Simulation summary

Formula & Symmetry & Case & Method & Remark & Result & experiment \\
\hline
hafnium titanium carbide (HfTiC) & No. 160 & - & SevenNet-0 (machine-learned potential) & - & average volume per atom 15.2 Å^3/atom & - \\
Cs$_{2}$SnBrI$_{5}$ & No. 107 & neutral I$_{\mathrm{Sn}}$ center, supercell size: 36 atoms, reference: pure elements & DFT-r2SCAN & - & ΔE$_{f}$ 3.67 eV & - \\
rock-salt SnAs & Fm-3m & (001) surface, 14.3 Å film & DFT-PBE & doubtful & DOS within ~0.2 eV of E$_{F}$ 0.396 states/eV per atom & - \\
tetragonal PbTiO$_{3}$ & No. 99 & Al$_{\mathrm{Pb}}$ center, 10% Al doping & DFT-PBE & doubtful & total spin magnetic moment of the cell 0.105 μB; maximum local spin moment 0.008 μB & - \\
body-centered cubic Au(110) surface & - & film thickness 11.5 Å & MACE-MPA-0 (machine-learned potential) & - & surface energy 0.73 J m⁻² & Au (fcc, Fm-3m): mean surface energy 1.4 J/m² \\
In$_{6}$TeS$_{5}$ & - & 2D form & RPBE & doubtful & E$_{vac}$ − E$_{VBM}$ 6.18 eV & - \\
rhombohedral graphite (C) & - & 2D form, 1L & LDA (VWN) & doubtful: it includes the strain energy of another functional's geometry & cleavage energy 0.16 J m⁻² & - \\
cesium silver gallium chloride (Cs$_{2}$AgGaCl$_{6}$) & No. 164 & (11$\bar{2}$0) slab, film thickness 7.4 Å & DFT-PBE & - & CBM depth below vacuum 3.11 eV & - \\
intermetallic WMoCuAl$_{5}$ & No. 123 & neutral Cu$_{\mathrm{W}}$ center, 32 atoms per supercell & DFT-PBEsol & - & mean outward relaxation of the nearest neighbours around the defect 0.001 Å; maximum host-atom displacement 0.096 Å & - \\
rock salt CsF & - & - & DFT-PBEsol & - & conduction-band effective mass 0.40 m0 & - \\
magnesium cadmium cobalt oxide (MgCdCo$_{4}$O$_{8}$) & No. 216 & - & DFT-PBE & - & mass density 5.789 g/cm^3; mean distance to the closest neighbouring atom 1.950 Å; lattice parameter a 8.312 Å; average nearest-neighbor distance around Cd (CN = 4) 2.105 Å; average nearest-neighbor distance around Mg (CN = 4) 2.017 Å & - \\
t-Te(0001) surface & - & film thickness 8.0 Å & MACE-MPA-0 (machine-learned potential) & doubtful & surface energy 0.29 J m⁻² & - \\
CaBi2 & Cmcm & (001) surface, 9.0 Å film & revPBE+D3(BJ) & - & DOS within ~0.2 eV of E$_{F}$ 0.447 states/eV per atom & - \\
gallium antimonide (GaSb) & - & (110) slab, film thickness ~9 Å & HSE06@PBE & - & E$_{vac}$ − E$_{VBM}$ 4.81 eV & - \\
intermetallic GaPb$_{2}$Sn$_{2}$ & No. 13 & - & DFT-PBEsol & - & lattice parameter a 6.115 Å; b 6.654 Å; length of lattice vector c 6.650 Å; mass density 8.856 g/cm^3; mean distance to the closest neighbouring atom 2.950 Å; β angle of the conventional unit cell 90.17 ° & - \\
1T-VTe$_{2}$ & - & - & PBE+D3(BJ) & - & average volume per atom 23.3 Å^3/atom & VTe2 (C2/m): volume 24.47 Å³/atom (diffraction) \\
intermetallic BaCa$_{5}$ & No. 12 & - & DFT-PBE & - & DOS within ~0.4 eV of E$_{F}$ 1.304 states/eV per atom & - \\
Pd$_{3}$P$_{2}$S$_{8}$ & No. 164 & 2D form, 3 monolayers & DFT (LDA) & - & CBM depth below vacuum 4.80 eV & - \\
α-cristobalite SiO2 & P41212 & (001) surface, 7.0 Å film & HSE06@PBE & - & calculated energy band gap 5.48 eV & bulk SiO2 (amorphous, fused silica): band gap 9.0 eV (298 K) \\
potassium iron telluride (KFeTe$_{2}$) & No. 15 & Co$_{\mathrm{Fe}}$ center, +3% biaxial strain in the (010) plane, 1/8 doping & DFT-PBE & - & energy of substitution 0.46 eV & - \\
magnesium cadmium selenide (MgCdSe$_{2}$) & No. 160 & (11$\bar{2}$0) slab, film thickness 6.5 Å & DFT-PBE & - & surface energy 0.38 J m⁻² & - \\
SrLaGaO4 & I4mm & (100) surface, 9.6 Å film & LAK & doubtful: it includes the strain energy of another functional's geometry & surface energy 1.22 J m⁻² & - \\
Al3NPSb & Cm & - & DFT-PBEsol & - & average volume per atom 18.4 Å^3/atom & - \\
molybdenum germanide (MoGe$_{2}$) & No. 62 & (001) slab, film thickness 12.8 Å & DFT-PBEsol & - & DOS within ~0.2 eV of E$_{F}$ 0.374 states/eV per atom & - \\